First-principles data

Task: estimate the SevenNet-0 (machine-learned potential) result for ScAlSb2 (P63mc).
Answer: atomic volume 28.0 Å^3/atom

Q: What does hybrid DFT (HSE06) give for CaLaTeSe (P4mm) (2 + 2 superlattice)?
A: The atomic volume is 30.3 Å^3/atom.

Q: What does rev-vdW-DF2 give for GaInSeS (P3m1)?
A: The atomic volume is 25.7 Å^3/atom.

Task: estimate the DFT (r2SCAN) result for AgAuAl2 (Pm) (1 + 1 superlattice).
Answer: atomic volume 17.0 Å^3/atom

Task: estimate the DFT-PBEsol result for FeAuGa2 (Pmma).
Answer: atomic volume 14.6 Å^3/atom

Task: estimate the rVV10 result for Nb2S (P4/nmm).
Answer: atomic volume 18.0 Å^3/atom

In experiments on Ca3GeO (Pm-3m), the volume is 21.14 Å³/atom (diffraction).
Task: estimate the SevenNet-0+D3(BJ) (machine-learned potential) result for cubic inverse perovskite Ca3GeO.
Answer: atomic volume 20.5 Å^3/atom

Q: What does DFT (r2SCAN) give for Hf2Sc2IrNi2Zn (R3m) (periodic 4/4 multilayer)?
A: The atomic volume is 16.7 Å^3/atom.

Q: What does DFT (r2SCAN) give for Ta5Cu (P4/mmm)?
A: The atomic volume is 17.0 Å^3/atom.

Task: estimate the DFT (LDA) result for VFeNiPt (P4/mmm) (periodic 1/1 multilayer) (remark: doubtful).
Answer: atomic volume 11.9 Å^3/atom

Q: What does OFR2 give for TaNbCr4 (F-43m)?
A: The atomic volume is 13.4 Å^3/atom.

Q: What does PET-OMAD-S (machine-learned potential) give for Ag2SnAsSe4 (P1)?
A: The atomic volume is 21.7 Å^3/atom.

Task: estimate the MACE-MPA-0 (machine-learned potential) result for CoNi (P4/nmm).
Answer: atomic volume 10.9 Å^3/atom

Task: estimate the DFT (r2SCAN) result for Co2HfSi2 (I4/mmm).
Answer: atomic volume 13.0 Å^3/atom

Task: estimate the DFT-PBEsol result for rock salt magnesium selenide (Fm-3m).
Answer: atomic volume 20.2 Å^3/atom

Task: estimate the DFT (r2SCAN) result for Pb2CdSnS4 (P2/m).
Answer: atomic volume 24.4 Å^3/atom